Calculated properties

With HSE06+D3, we obtain for Ba₂YCu₄O₈ (Y124) a formation energy of -1.77 eV atom⁻¹.
Calculations on Sm₂Mn₃Sb₄S₁₂ [C2/m] with r2SCANh yield a formation energy of -1.08 eV atom⁻¹.
With PET-OMat (a learned potential that was trained on PBE), at its own relaxed structure and not DFT's, we obtain for La5Si3 [I4/mcm] a formation energy of -0.60 eV atom⁻¹.
Calculations on NiWO₄ [P2/c] with r2SCAN yield a formation energy of -1.98 eV atom⁻¹. Experimentally, it has a formation enthalpy of -270.9 kcal/mol (298 K).
With BLYP, we obtain for geversite (PtSb₂) a formation energy of -0.37 eV atom⁻¹. When it is measured, the formation enthalpy is -159.6 kJ/mol, or -0.5514 eV/atom (powder, high-temperature direct synthesis calorimetry).
Calculations on B20 PtAl [P2₁3] with LAK yield a formation energy of -1.07 eV atom⁻¹. When it is measured, the formation enthalpy is -47.95 kcal/mol (298 K).
With vdW-DF3-opt2, we obtain for GdAg₂ [I4/mmm] a formation energy of -0.31 eV atom⁻¹.
Calculations on Rb₂CO₃ [P2₁/c] with LAK yield a formation energy of -1.92 eV atom⁻¹. Measurements on Rb2CO3 (P21/c) find a formation enthalpy of -1136 kJ/mol, or -1.9623 eV/atom (298 K).